compound	space group	system	theory	result	measured
PtGe (platinum germanide)	-	(010)-cut slab, approximately 7 Å thick, with Zr on the outermost Pt sites	GGA-PBE	work function 3.99 eV	-
zinc blende BP(110) surface	F-43m	d_slab = 9.6 Å	GGA-PBE	surface energy 1.94 J/m2	-
BiSbSeTe2	R3m	-	DFT-LDA	theoretical gap between filled and empty levels 0.195 eV	-
MgGeN2	P3m1	(11-20) surface, 8.0 Å film	HSE	theoretical smallest direct gap 1.970 eV	MgGeN2 (Pna21): band gap 4.28 eV (film, optical transmittance)